Crystal; Symmetry; Case; Theory; Volume [Å³ per atom]; experiment
copper indium gallium oxide (Cu4In3GaO8); P2/m, #10; ε_[100] = +1%, uniaxial; PET-OMAD-S (machine-learned potential); 13.0; -
cubic ZnTe; -; ε_[110] = +3%, uniaxial; PBE+D3(BJ); 28.5; unstrained ZnTe (F-43m): volume 28.08 Å³/atom (diffraction)
Ga2NP; R3m, #160; under 9 GPa pressure; PET-MAD-S 1.6 (machine-learned potential); 14.6; -
copper aluminum telluride (CuAlTe2); I-42d, #122; -; DFT (PBEsol); 27.1; -